With DFT-PBEsol, we obtain for MoGeC₂(112̄0) surface (space group P3m1, #156) (film 6.4 angstroms in thickness) a calculated band gap of 0.00 eV.
Calculations on a (001) film of VO2 (about 7 Å thick, with Nb for the outermost V) with DFT (LDA) yield a calculated band gap of 0.00 eV.
As measured, GaP (F-43m) has a band gap of 2.2 eV (p-type). Calculations on cubic GaP(110) surface (film 11.7 angstroms in thickness) with HSE06@PBE yield a calculated band gap of 1.87 eV.
Calculations on a freestanding sheet of Sn₂Ge₂P₂IBr with HSEsol yield a calculated band gap of 1.35 eV.
In experiments on bulk RuTe2 (phase not stated), the band gap is 0.25 eV. Calculations on the (100) surface of marcasite-type RuTe2 (space group Pnnm) (13.4 Å film) with HSEsol yield a calculated band gap of 0.00 eV.
With HSE06@PBE, we obtain for K2AgInCl6 (space group Fm-3m) a calculated band gap of 2.21 eV.
With DFT-PBE, we obtain for Co₂PtAl (space group Pmmm, #47) a calculated band gap of 0.00 eV.
Calculations on W₂Ga₅(100) surface (space group P4/mbm, #127) (film 4.5 angstroms in thickness) with DFT-PBEsol yield a calculated band gap of 0.00 eV.
As measured, WS2 (single layer 1H, P63/mmc) has a band gap of 2.4 eV (monolayer, film). Calculations on a freestanding sheet of 2H-WS₂ (space group P6₃/mmc, #194) (3 ML) with r²SCAN+rVV10 yield a calculated band gap of 1.39 eV.
Calculations on SnGeSi₄ (space group P3m1, #156) with HSE06@PBE yield a calculated band gap of 0.73 eV.
Calculations on Hf₂TiSiO₈ (space group P2, #3) with PBE0 yield a calculated band gap of 5.09 eV.
Calculations on CdHg₂S₃(112̄0) surface (space group P3m1, #156) (film 4.2 angstroms in thickness) with DFT-PBE yield a calculated band gap of 1.49 eV.